formula; space group; case; functional; remark; maximum zone-center phonon frequency (no LO-TO splitting) [cm⁻¹]; experimental value
O₆Ru₂Sr; P3̄1m, no. 162; biaxially strained by -1.6% in the (101̄0) plane; PET-MAD-S 1.6 (machine-learned potential); without LO-TO splitting; 656; unstrained O6Ru2Sr (layered hexagonal, Ru honeycomb, P-31m): highest zone-centre phonon = 632.5 cm⁻¹ (powder, 300 K, polarized Raman)